Simulation summary

Calculations on Ag₄ZnIn (C2/m, #12) with r2SCAN yield a density of 9.64 g/cm³, an energy above competing phases of 31 meV/atom and a states at Fermi level of 0.22 per eV per atom.
Calculations on Cu2MgSnSe4 (I-42m) with HSE06 yield a volume of 24 Å³/atom.
Calculations on SrCu4Si2 (Cmmm) with phonons alone in r2SCAN, at 300 K yield a mean free path of electrons at 300 K in r2SCAN, with any correction for spin-orbit coupling of 8.6 nm and a phonon-limited resistivity at 300 K in r2SCAN, with any correction for spin-orbit coupling of 13.13 μΩ cm.
With r2SCAN, we obtain for Ba₂YGaTe₅ (Cmc2₁, #36) a lattice thermal conductivity in r2SCAN at 300 K in the best direction of 2.24 W/(m K).
Calculations on Bi₂TiO₅ (Cmc2₁, #36) (wavelength: 589) with HSE06 with independent particles yield an absorption coefficient at 589 nm on HSE06's bands of 0 per μm, an electronic permittivity by independent particles on HSE06's bands of 4.63 and a Abbe number on HSE06's bands of 24.6.
With r2SCAN, we obtain for the (100) surface of SiO2 (I-42d) (remark: may be polar) a surface energy of 3.2 J/m2. Measurements on SiO2 (amorphous) find a mean surface energy of 0.26 J/m² (296 K, total surface energy, anhydrous, heat of solution).
Calculations on BaAu₃Bi₃ (P6₃/m, #176) with r2SCAN+rVV10 yield an energy of formation of -0.4 eV/atom.
Calculations on the (103) surface of NaHg2In2 (I4/mmm) with r2SCAN yield a work function of 3.7 eV.
Calculations on Ca2CdSe3 (Cc) with r2SCAN+rVV10 yield a density of 3.65 g/cm³, an energy above competing phases of 252 meV/atom and a cohesive energy of 3.86 eV/atom.
Calculations on Ho₃O₄I (Cmcm, #63) with r2SCAN yield an energy of formation of -3.6 eV/atom.
With r2SCAN, we obtain for Zr8C3N2 (C2/m) a ratio of the second-greatest to the greatest of the three principal plasma energies of 0.86, a share of sunlight that a flat surface absorbs of 48 %, a transmittance of daylight through a film 10 nm thick of 31 %, a plasmonic quality −ε1/ε2 at 633 nm of 0.05, a reflectance at 633 nm of 53 % and a contrast of the reflectance between polarisations at 633 nm of 2 points.
Calculations on the (0001) surface of Sb3Se2 (R-3m) with r2SCAN+rVV10 yield a surface energy of 0.3 J/m2.
With r2SCAN, we obtain for the (331) surface of Co2ZnSi (Fm-3m) a work function of 4.6 eV.
Calculations on TbTe (terbium monotelluride) (Fm3̄m, #225) with r2SCAN yield a ratio of the second-greatest to the greatest of the three principal plasma energies of 1, a share of sunlight that a flat surface absorbs of 41 %, a transmittance of daylight through a film 10 nm thick of 75 %, a plasmonic quality −ε1/ε2 at 532 nm of 0.044, a reflectance at 532 nm of 23 % and a contrast of the reflectance between polarisations at 532 nm of 0 points.
With r2SCAN+D4, we obtain for Cd(NH₂)I (Pnma, #62) a volume of 20 Å³/atom.
With r2SCAN, we obtain for LaHgSn₂ (1 1 2) (P4/mmm, #123) a work function of 3.5 eV.
Calculations on La2InSi2 (Pbam) with r2SCAN+rVV10 yield a volume of 25 Å³/atom.
With r2SCAN, we obtain for Ba₃Pt₇B₂ (101̄4) (R3̄m, #166) a surface energy of 0.8 J/m2.
Calculations on ZrSe₂ (zirconium diselenide) (P3̄m1, #164) with phonons at Γ and the response to a field (r2SCAN+rVV10) yield a static permittivity, as AMSET was given it of 40.2 and a polar phonon's effective energy of 30 meV.
Calculations on Ba₄Ag₄Si₂Te₉ (Pbam, #55) with r2SCAN+rVV10 yield a theoretical Kane energy of the transition across the least direct gap of 0.04 eV.
Calculations on LaSc₃ZrSe₈ (R3̄m, #166) with a learned potential, Reuss's bound at 300 K, on a structure that the potential relaxed and DFT didn't yield a Reuss bulk modulus at 300 K by a learned potential of 47.2 GPa.
With PBE0, we obtain for Ba₂Sn₃O₈ (C2/m, #12) a volume of 16 Å³/atom.
Calculations on rhombohedral K₂Sn₂O₃ (R3̄m, #166) with r2SCAN+rVV10 yield a volume of 21 Å³/atom. When it is measured, the volume is 21.28 Å³/atom (diffraction).
Calculations on Fe₅Pd (0 1 0) (Cmmm, #65) with r2SCAN yield a surface energy of 2.0 J/m2.
Calculations on MgHg₂Te₃ (Cc, #9) (temperature: 300, mass of: Mg, mass: 200.6) with Boltzmann equation in r2SCAN+rVV10, with Mg's mass set to 200.6 yield a share of the heat-carrying phonons' scattering that is by four-phonon collisions at 300 K by the Boltzmann equation in r2SCAN, with one element's mass changed of 41.5 %, a free path beyond which half of the heat is carried at 300 K by the Boltzmann equation in r2SCAN, with one element's mass changed of 9.7 nm, a lattice thermal conductivity along a at 300 K by the Boltzmann equation in r2SCAN, with one element's mass changed of 0.60 W/(m K), a lattice thermal conductivity along b at 300 K by the Boltzmann equation in r2SCAN, with one element's mass changed of 0.57 W/(m K) and a lattice thermal conductivity along c at 300 K by the Boltzmann equation in r2SCAN, with one element's mass changed of 0.63 W/(m K).
Calculations on Ba₃AsP₂ (P6̄2m, #189) with HSE06 yield a theoretical band gap of 1.3 eV.
With r2SCAN, we obtain for SrIn₂As₂ (R3̄m, #166) (temperature: 300) a share of the heat-carrying phonons' scattering that is by four-phonon collisions at 300 K by the Boltzmann equation in r2SCAN of 6.8 % and a free path beyond which half of the heat is carried at 300 K by the Boltzmann equation in r2SCAN of 35.5 nm.
Calculations on KNaEuNbO₅ (P4/nmm, #129) with HSE06 (remark: without scattering by spins) yield a lattice thermal conductivity along a at 300 K by the Boltzmann equation in HSE06 of 3.32 W/(m K), a lattice thermal conductivity along b at 300 K by the Boltzmann equation in HSE06 of 3.32 W/(m K), a lattice thermal conductivity along c at 300 K by the Boltzmann equation in HSE06 of 2.17 W/(m K), a mean lattice thermal conductivity with one isotope of each element at 300 K by the Boltzmann equation in HSE06 of 2.94 W/(m K) and a lattice thermal conductivity in its best direction at 300 K by the Boltzmann equation in HSE06 of 3.32 W/(m K).
With r2SCAN, from the elastic constants, we obtain for CuHg₂AlTe₄ (Pmn2₁, #31) a longitudinal sound speed of a polycrystal of 3.27 km/s, a shear sound speed of a polycrystal of 1.67 km/s and a Debye temperature from the elastic constants of 176 K.
With r2SCAN, we obtain for Ti₂MoPd (P4/mmm, #123) an energy of formation of -0.4 eV/atom.
Calculations on ErOI (P4/nmm, #129) with r2SCAN+rVV10 yield a lattice thermal conductivity along a at 300 K by the Boltzmann equation in r2SCAN of 9.09 W/(m K), a lattice thermal conductivity along b at 300 K by the Boltzmann equation in r2SCAN of 9.09 W/(m K), a lattice thermal conductivity along c at 300 K by the Boltzmann equation in r2SCAN of 0.68 W/(m K), a free path beyond which half of the heat is carried at 300 K by the Boltzmann equation in r2SCAN of 15.5 nm, a mean lattice thermal conductivity with one isotope of each element at 300 K by the Boltzmann equation in r2SCAN of 6.30 W/(m K) and a share of the heat-carrying phonons' scattering that is by four-phonon collisions at 300 K by the Boltzmann equation in r2SCAN of 10.5 %.
Calculations on Tb₆CoTe₂ (Pmc2₁, #26) (treated as non-magnetic) with r2SCAN+rVV10 yield a density of 8.96 g/cm³ and a states at Fermi level of 1.001 per eV per atom.